First-principles data

AlO2SbSe2 (Cmmm) by DFT (PBEsol) → DOS within ~0.2 eV of EF 0.361 states/eV per atom
PtNi5 (P2/m), +2.25% uniaxial strain along [010] by optB88-vdW → DOS within ~0.2 eV of EF 1.675 states/eV per atom, spin polarisation in the vicinity of the Fermi level -74.64 %, largest local spin magnetic moment μ_spin 0.695 μB
Fe2LuO4 (R-3m), spin polarization neglected by r2SCAN meta-GGA → DOS within ~0.2 eV of EF 0.588 states/eV per atom
VW (Cmmm) by DFT (PBE) → DOS within ~0.2 eV of EF 0.912 states/eV per atom, average Fermi velocity 4.882 10⁵ m/s
double perovskite CrFeLa2O6 (R-3) by WC (remark: not the ground state) → DOS within ~0.2 eV of EF 0.580 states/eV per atom, spin polarisation in the vicinity of the Fermi level 12.28 %, largest local spin magnetic moment μ_spin 3.663 μB
BSiSnTi6 (P-6) by WC → DOS within ~0.2 eV of EF 0.615 states/eV per atom
FeLaO3 (R-3c) by RPBE → DOS within ~0.2 eV of EF 0.483 states/eV per atom, spin polarisation in the vicinity of the Fermi level -59.80 %, largest local spin magnetic moment μ_spin 2.799 μB [experiment: FeLaO3 (orthorhombic perovskite, Pnma): ordered moment 4.6 μB (for Fe)]
GeHfRh (P-62m), under biaxial strain of -3% in the (10-10) plane by DFT (PBEsol) → DOS within ~0.2 eV of EF 0.702 states/eV per atom, E(ε) − E(0) 28.74 meV/atom, mean in-plane stress σ∥ (positive = tensile) -9.790 GPa
CInZr2 MAX phase, -3% axial strain in the [0001] direction by PBE+SOC → DOS within ~0.2 eV of EF 0.307 states/eV per atom
CuO4Pr2 (I4/mmm) by revTPSS → DOS within ~0.2 eV of EF 1.027 states/eV per atom, spin polarisation in the vicinity of the Fermi level 92.74 %, largest local spin magnetic moment μ_spin 1.701 μB [experiment: ordered moment 0.4 μB (for Cu, neutron scattering)]
Fe3Pt2Re3 (Amm2), -3% axial strain in the [001] direction by DFT (PBEsol) → DOS within ~0.2 eV of EF 0.777 states/eV per atom, spin polarisation in the vicinity of the Fermi level 42.84 %, largest local spin magnetic moment μ_spin 1.812 μB, E(ε) − E(0) 15.69 meV/atom, stress along the uniaxial loading direction (positive for tension) -12.77 GPa
CHf (Fm-3m), in the unit cell of TaC by DFT (PBEsol) → DOS within ~0.2 eV of EF 0.136 states/eV per atom, polycrystalline shear modulus in the Voigt-Reuss-Hill approximation 246.0 GPa, Hill Young's modulus EH 609.8 GPa, elastic constant C11 853.4 GPa, elastic constant C12 158.3 GPa, elastic constant C44 194.6 GPa [experiment: unstrained CHf (B1 NaCl, Fm-3m): C12 114 GPa (298 K), C44 180 GPa (298 K); unstrained CHf (Fm-3m): C11 500 GPa; unstrained CHf (rock salt, Fm-3m): shear modulus 179 GPa, Young's modulus 424 GPa]
Ag2MgSe4Sn (C2/m) by DFT (PBE) → DOS within ~0.2 eV of EF 0.344 states/eV per atom
CoCuMoNi (I-4m2), under +1.5% shear between [110] and [001] by DFT (PBE) → DOS within ~0.2 eV of EF 0.819 states/eV per atom, average Fermi velocity 2.733 10⁵ m/s, E(ε) − E(0) 0.862 meV/atom, shear stress σs 1.514 GPa
ZrMoC2 (P4/mmm), +2.25% uniaxial strain along [001], other dimensions held by DFT-LDA → DOS within ~0.2 eV of EF 0.435 states/eV per atom, average Fermi velocity 6.116 10⁵ m/s
Si4Ta3Zr (Pmmm), in the unit cell of NbTa3Si4 by DFT-LDA → DOS within ~0.2 eV of EF 0.383 states/eV per atom
Al3As3P2Sb2 (R3m) by DFT (PBE) → DOS within ~0.2 eV of EF 0.244 states/eV per atom
S4VZr (P-6m2), under biaxial strain of +0.5% in the (0001) plane by DFT-LDA → DOS within ~0.2 eV of EF 0.481 states/eV per atom, spin polarisation in the vicinity of the Fermi level -43.29 %, largest local spin magnetic moment μ_spin 0.494 μB
Ca2NbO6Ru (P4/mmm), in the unit cell of Sr2RuNbO6 by PW91 → DOS within ~0.2 eV of EF 0.244 states/eV per atom, spin polarisation in the vicinity of the Fermi level -55.28 %, largest local spin magnetic moment μ_spin 0.860 μB
dhcp Al (P63/mmc) by DFT (PBEsol) → DOS within ~0.2 eV of EF 0.402 states/eV per atom, polycrystalline shear modulus in the Voigt-Reuss-Hill approximation 29.94 GPa, Hill Young's modulus EH 80.03 GPa, total energy with respect to the face-centered cubic phase 16.84 meV/atom, Voigt-Reuss-Hill Poisson ratio ν_VRH 0.337, longitudinal wave velocity of the polycrystalline aggregate 6.650 km/s [experiment: Al (Fm-3m): shear modulus 26 GPa (bulk), Young's modulus 70 GPa (bulk), Poisson's ratio 0.35 (refined aluminium), longitudinal speed of sound 6400 m/s (298 K)]
AsGePZn (R3m), under biaxial strain of +1% in the (0001) plane by DFT (PBE) → DOS within ~0.2 eV of EF 0.224 states/eV per atom, average Fermi velocity 4.200 10⁵ m/s, E(ε) − E(0) 1.789 meV/atom, mean in-plane stress σ∥ (positive = tensile) 1.364 GPa
Cd2MgO4Sn (P3m1), in the unit cell of MgCd2ZnO4 by DFT (PBE) → DOS within ~0.2 eV of EF 0.105 states/eV per atom
Ga2NP (P-3m1) by r2SCAN meta-GGA → DOS within ~0.2 eV of EF 0.311 states/eV per atom, average Fermi velocity 9.449 10⁵ m/s
NbWO5 (I4mm), at 6 GPa by DFT (PBE) → DOS within ~0.2 eV of EF 0.263 states/eV per atom
B2 MoW (Pm-3m) by DFT (PBE) → DOS within ~0.2 eV of EF 0.542 states/eV per atom, polycrystalline shear modulus in the Voigt-Reuss-Hill approximation 134.1 GPa, Hill Young's modulus EH 347.4 GPa, ΔE relative to Cmme -17.43 meV/atom, Voigt-Reuss-Hill Poisson ratio ν_VRH 0.296, longitudinal wave velocity of the polycrystalline aggregate 5.637 km/s
Co3Cu5 (P2/m) by DFT-LDA → DOS within ~0.2 eV of EF 0.861 states/eV per atom, spin polarisation in the vicinity of the Fermi level -58.73 %, largest local spin magnetic moment μ_spin 1.619 μB
MoTe4Zr (P-6m2) by rev-vdW-DF2 → DOS within ~0.2 eV of EF 0.348 states/eV per atom, direction-averaged ωp 1.948 eV, Drude ħω_p (ab-plane component) 2.341 eV, Drude ħω_p (c-axis component) 0.658 eV, orientation-averaged ρλ product 45.21 10⁻¹⁶ Ω m², in-plane ρ0 × λ (⊥ c) 31.39 10⁻¹⁶ Ω m²
C2HfZr (P4/mmm), -3% axial strain in the [100] direction by rSCAN → DOS within ~0.2 eV of EF 0.120 states/eV per atom
CN3Nb2Ta2 (Cm), under uniaxial strain of +3% in the [100] direction, other dimensions fixed by DFT (PBEsol) → DOS within ~0.2 eV of EF 0.331 states/eV per atom
siderite (CFeO3), (0001) biaxial strain, ε∥ = +1.6%, ε⊥ = 0 by LAK → DOS within ~0.2 eV of EF 0.814 states/eV per atom, spin polarisation in the vicinity of the Fermi level -100 %, largest local spin magnetic moment μ_spin 3.698 μB [experiment: unstrained CFeO3 (calcite type, R-3c): ordered moment 5 μB (for Fe, neutron diffraction)]
InLiS (P4/mmm) by WC → DOS within ~0.2 eV of EF 0.305 states/eV per atom, average Fermi velocity 6.692 10⁵ m/s
CN3Ru3Ti (P3m1) by DFT (PBE) → DOS within ~0.2 eV of EF 0.561 states/eV per atom